{"compound": "HfSnSe4", "space_group": "P-4m2", "system": "at 1.5 GPa", "method": "PBEsol", "volume change [%]": -2.168}
{"compound": "GePb3", "space_group": "P-4m2", "system": "at 3 GPa", "method": "PBE", "a-axis length [angstrom]": 4.620, "c-axis lattice parameter [angstrom]": 6.645, "density ρ [g/cc]": 8.127, "average distance from each atom to its closest neighbor [angstrom]": 2.802, "shortest Ge–neighbor distance in the first coordination shell [angstrom]": 2.756, "longest Ge–X distance (X = first-shell neighbor) [angstrom]": 2.756}
{"compound": "tetragonal CdSnSe2", "space_group": "P4mm", "method": "MACE-MPA-0 (machine-learned potential)", "remark": "doubtful: it includes the strain energy of another functional's geometry", "formation energy per atom [eV per atom]": -0.26}
{"compound": "InAl2GaN3Sb", "space_group": "P1", "method": "PBEsol", "mean atomic volume [A^3/atom]": 15.5}
{"compound": "Au5HBr4", "space_group": "I4/mmm", "method": "HSE03", "theoretical bandgap energy [eV]": 0.53}
{"compound": "monoclinic CrPdOSe", "space_group": "Pm", "system": "+3% uniaxial strain along [100], other dimensions held", "method": "PBEsol", "net magnetization [μB/atom]": 0.00}
{"compound": "monoclinic ordered InP0.6Sb0.4", "space_group": "Cm", "method": "r2SCAN+rVV10", "theoretical bandgap energy [eV]": 0.26}
{"compound": "hexagonal ordered W0.5Mo0.5S2", "space_group": "P-6m2", "system": "+3% biaxial strain in the (0001) plane, other dimensions held", "method": "GFN1-xTB (tight binding)", "remark": "doubtful: it relaxed to a cell whose proportions differ from the given one's by over 8%", "theoretical bandgap energy [eV]": 0.38, "experiment": "unstrained W0.5Mo0.5S2 (alloy, P63/mmc): band gap = 1.4 eV (photoluminescence at ambient conditions)"}
{"compound": "monoclinic ordered Ta1.5Nb0.5O5", "space_group": "Pm", "system": "+0.8% biaxial strain in the (001) plane", "method": "LDA", "electron effective mass m* [m0]": 0.58}
{"compound": "monoclinic Cd5ZnS6", "space_group": "C2/m", "method": "r2SCAN", "density ρ [g/cc]": 5.701, "average distance from each atom to its closest neighbor [angstrom]": 2.585, "a-axis length [angstrom]": 19.88, "b lattice parameter [angstrom]": 3.840, "c-axis lattice parameter [angstrom]": 6.622, "conventional unit-cell parameter β [deg]": 109.1}
{"compound": "orthorhombic Sc2GaN3", "space_group": "Immm", "method": "PBE", "density ρ [g/cc]": 5.084, "average distance from each atom to its closest neighbor [angstrom]": 2.190, "a-axis length [angstrom]": 3.139, "b lattice parameter [angstrom]": 4.509, "c-axis lattice parameter [angstrom]": 9.309, "average Ga-site bond length (6 nearest neighbors) [angstrom]": 2.204}
{"compound": "Hf2SSeTe2", "space_group": "P3m1", "method": "PBE+D3(BJ)", "remark": "doubtful", "D(E) averaged from about 0.2 eV below to about 0.2 eV above EF [states/eV per atom]": 0.267}
{"compound": "MnVO4", "space_group": "Cmmm", "system": "+1% biaxial strain in the (001) plane", "method": "PET-OMat-S (machine-learned potential)", "mean atomic volume [A^3/atom]": 10.2}
{"compound": "rhombohedral ordered Cd0.5Zn0.5Sn0.5Ge0.5O3", "space_group": "R3", "system": "+5.4% shear strain between [0001] and [1-100]", "method": "PBE", "electron effective mass m* [m0]": 0.19}
{"compound": "wurtzite InN", "space_group": "P63mc", "method": "GFN1-xTB (tight binding)", "mean atomic volume [A^3/atom]": 17.4, "experiment": "volume = 15.39 Å³/atom (diffraction)"}
{"compound": "orthorhombic Y3Sc4GaN8", "space_group": "Pmmm", "method": "r2SCAN+D3(BJ)", "lowest ω_opt(Γ) (< 0 if imaginary) [1/cm]": 16.04}
{"compound": "monoclinic ordered In0.75Ga0.25Se", "space_group": "Pm", "system": "-2.4% uniaxial strain along [100]", "method": "r2SCAN+D4", "directionally averaged hole effective mass (harmonic mean) [m0]": 0.226}
{"compound": "cubic TbAg2Ga", "space_group": "Fm-3m", "system": "-1.6% uniaxial strain along [001]", "method": "PBEsol", "density ρ [g/cc]": 9.656, "average distance from each atom to its closest neighbor [angstrom]": 2.917, "shortest Ga–neighbor distance in the first coordination shell [angstrom]": 2.917, "longest Ga–X distance (X = first-shell neighbor) [angstrom]": 2.917, "avg. transverse strain εT [%]": 0.734}
{"compound": "rhombohedral Y4CdAs4S", "space_group": "R3m", "system": "+2% uniaxial strain along [0001]", "method": "PBE", "avg. transverse strain εT [%]": -0.817}
{"compound": "PbSrZr2O6", "space_group": "P4/mmm", "system": "on the lattice of BaSrZr2O6", "method": "r2SCAN", "remark": "doubtful", "electron effective mass m* [m0]": 0.82}
{"compound": "NiFe", "space_group": "R-3m", "system": "-1% uniaxial strain along [0001]", "method": "MACE-MPA-0 (machine-learned potential)", "strain energy per atom [meV/atom]": 1.101, "uniaxial stress σ (positive in tension) [GPa]": -3.097}
{"compound": "orthorhombic InGa2As3", "space_group": "Imm2", "system": "+0.5% biaxial strain in the (010) plane", "method": "GFN1-xTB (tight binding)", "strain energy per atom [meV/atom]": 0.401, "mean in-plane normal stress in the tension-positive convention [GPa]": 0.530}
{"compound": "LiF", "space_group": "Fm-3m", "system": "+0.5% biaxial strain in the (001) plane", "method": "r2SCAN", "strain energy per atom [meV/atom]": -0.008, "mean in-plane normal stress in the tension-positive convention [GPa]": 0.745}
{"compound": "monoclinic Sc3InAl2N6", "space_group": "Cm", "system": "+1.5% biaxial strain in the (001) plane", "method": "PBEsol", "mean atomic volume [A^3/atom]": 10.7}
{"compound": "breithauptite (nickel antimonide)", "system": "-1% biaxial strain in the (0001) plane", "method": "PBEsol", "lattice strain perpendicular to the (0001) planes [%]": 0.963}
{"compound": "hexagonal Ta2Nb2ZrMoN6", "space_group": "P-6", "method": "r2SCAN", "density ρ [g/cc]": 9.771, "average distance from each atom to its closest neighbor [angstrom]": 2.080, "a-axis length [angstrom]": 5.240, "c-axis lattice parameter [angstrom]": 5.853, "average Zr-site bond length (6 nearest neighbors) [angstrom]": 2.226}
{"compound": "tetragonal TaWGe2", "space_group": "P4/mmm", "method": "PBE", "formation energy per atom [eV per atom]": 0.50}
{"compound": "rhombohedral ZnAl", "space_group": "R-3m", "system": "+2% biaxial strain in the (0001) plane", "method": "PET-OMAD-S (machine-learned potential)", "remark": "without LO-TO splitting", "top zone-centre optical mode [1/cm]": 302}
{"compound": "monoclinic ordered Hf0.5Zr0.5N", "space_group": "C2/m", "method": "PBEsol", "D(E) averaged from about 0.4 eV below to about 0.4 eV above EF [states/eV per atom]": 0.351}
{"compound": "TaNbC2", "space_group": "P4/mmm", "method": "PBE", "bulk elastic modulus [GPa]": 313}
{"compound": "alpha-titanium", "space_group": "P63/mmc", "method": "PBEsol", "a-axis length [angstrom]": 2.901, "c-axis lattice parameter [angstrom]": 4.590, "density ρ [g/cc]": 4.752, "average distance from each atom to its closest neighbor [angstrom]": 2.841, "shortest Ti–neighbor distance in the first coordination shell [angstrom]": 2.841, "longest Ti–X distance (X = first-shell neighbor) [angstrom]": 2.901, "experiment": "a = 2.95, c = 4.69 Å (hcp, 293 K, derived from rounded cell volume and c/a), density = 4.51 g/cm³ (α, hcp, 293 K)"}
{"compound": "tetragonal Mg3Cu2P2S", "space_group": "P4/mmm", "method": "r2SCAN", "formation energy per atom [eV per atom]": -0.65}